First-principles data

formula	space group	system	experiment	functional	remark	result
Si7Ge5N16	P1	Ce substituting for Ge (site 1 of 5), 1 in 5	-	MACE-MPA-0 (machine-learned potential)	-	substitution energy -0.72 eV
Be$_5$ZnO$_6$	Cm	-	-	GGA-PBE	-	lattice constant a 14.79 Å; lattice constant b 2.780 Å; lattice constant c 4.564 Å; density 3.653 g/cm³; mean distance to the nearest neighbour 1.673 Å; mean distance from Zn to its 4 nearest neighbours 1.931 Å
Cd$_2$AsCl	P3m1	(11$\bar{2}$0) surface, d$_{slab}$ = 6.7 Å	-	HSE	-	calculated smallest direct gap 1.723 eV
B3P2N	Cmcm	sheet, 2 layers	-	HSE	-	calculated band gap 0.86 eV
ordered Ta$_{0.5}$Nb$_{0.5}$C	P$\bar{6}$m2	(11$\bar{2}$0) surface, d$_{slab}$ = 4.6 Å	-	GGA-PBE	-	density of states within about 0.2 eV of the Fermi level 0.606 states/eV per atom
BiSb$_3$Se$_3$Te$_3$	Pm	ultrathin sheet, 3 ML	-	PBE+D3	doubtful	ionization potential 4.35 eV
Sc$_2$TiSiO$_7$	Cm	neutral interstitial copper atom, 33-atom supercell, elemental reference states	-	r²SCAN	doubtful: it includes the strain energy of another functional's geometry	formation energy 3.36 eV
NbWS$_4$	Cm	ultrathin sheet, 2 ML	-	rev-vdW-DF2	-	cleavage energy 0.43 J/m2
CuSn$_4$	Ccce	(1 1 0) surface, d$_{slab}$ = 8.5 Å	-	AM05	doubtful	density of states within about 0.2 eV of the Fermi level 0.416 states/eV per atom
zinc-blende CuCl	F$\bar{4}$3m	(1 1 0) surface, d$_{slab}$ = 9.4 Å	-	GGA-PBE	-	ionization potential 5.23 eV
ordered In$_{0.5}$Ga$_{0.5}$P$_{0.5}$As$_{0.5}$	Cm	-	-	GGA-PBEsol	-	volume 23.9 Å³/atom
beta-FeB	-	(0 0 1) surface, d$_{slab}$ = 7.9 Å	-	revPBE	-	magnetic moment 0.85 μB/atom
AgP$_2$	P2$_1$/c	-	a = 6.217, b = 5.059, c = 7.806 Å (on the paper's own axes)	GGA-PBEsol	-	lattice constant a 6.141 Å; lattice constant b 5.021 Å; lattice constant c 7.757 Å
ordered K$_{0.25}$Rb$_{0.75}$NaTe	P$\bar{4}$3m	-	-	GGA-PBEsol	-	density 3.043 g/cm³; mean distance to the nearest neighbour 3.394 Å; lattice constant a 7.883 Å; mean distance from Rb to its 4 nearest neighbours 3.434 Å; mean distance from K to its 4 nearest neighbours 3.354 Å
Au$_4$N$_3$Cl$_3$	C2	-	-	GGA-PBE	-	formation energy 0.80 eV/atom
FeCo2Si	Fm-3m	(110) surface, 3.9 Å film	-	GGA-PBEsol	-	work function 4.87 eV